Benchmark for C8H11ClOPtS (P-1)

Volume: calculated: r²SCAN+rVV10 10.64 Å³/atom | experiment: 11.32 Å³/atom (293 K, diffraction)